{"formula": "wurtzite zinc telluride", "xc": "r2SCAN", "energy of formation [eV/atom]": -0.56, "experiment": "ZnTe (F-43m): formation enthalpy = -28.1 kcal/mol (298 K)"}
{"formula": "AgPdO2", "sg": "No. 47", "xc": "r2SCAN", "remark": "doubtful: two programs disagree under PBEsol; without LO-TO splitting", "top optical phonon [cm-1]": 546}
{"formula": "CsLi2Sb", "sg": "No. 166", "xc": "PBEsol", "volume [Å³/atom]": 31.2}
{"formula": "yttrium fluoroselenide", "sg": "No. 187", "xc": "WC", "volume [Å³/atom]": 17.7, "experiment": "YSeF (Pnma): volume = 21.28 Å³/atom (diffraction)"}
{"formula": "K4Pd2S5O", "sg": "No. 8", "xc": "SevenNet-l3i5 (machine-learned potential)", "bulk modulus [GPa]": 40}
{"formula": "platinum monosulfide", "sg": "No. 131", "case": "at 6 GPa", "xc": "PBEsol", "volume [Å³/atom]": 17.6, "experiment": "PtS (P42/mmc) at ambient pressure: volume = 18.36 Å³/atom (diffraction)"}
{"formula": "Hf3TiGe2", "sg": "Fmm2", "xc": "HSE06", "density of states within about 0.2 eV of the Fermi level [states/eV per atom]": 0.356}
{"formula": "BaAu2B2", "sg": "I4/mmm", "xc": "MACE-MPA-0 (machine-learned potential)", "energy of formation [eV/atom]": 0.33}
{"formula": "KLiIn2Se4", "sg": "No. 82", "xc": "HLE16", "mean electron mass [m_e]": 0.47}
{"formula": "WNbC2", "sg": "No. 25", "xc": "r2SCAN", "remark": "without LO-TO splitting", "top optical phonon [cm-1]": 643}
{"formula": "CaMgAgAuZn", "sg": "No. 20", "xc": "r2SCAN+D3(BJ)-ATM+SOC", "volume [Å³/atom]": 20.7}
{"formula": "LaIn2Al", "sg": "P4/mmm", "xc": "vdW-DF2", "density of states within about 0.2 eV of the Fermi level [states/eV per atom]": 0.584, "shear modulus (Hill average) [GPa]": 21.47, "Young's modulus (Hill average) [GPa]": 54.37, "elastic constant C11 [GPa]": 64.74, "elastic constant C12 [GPa]": 25.18, "elastic constant C13 [GPa]": 26.36}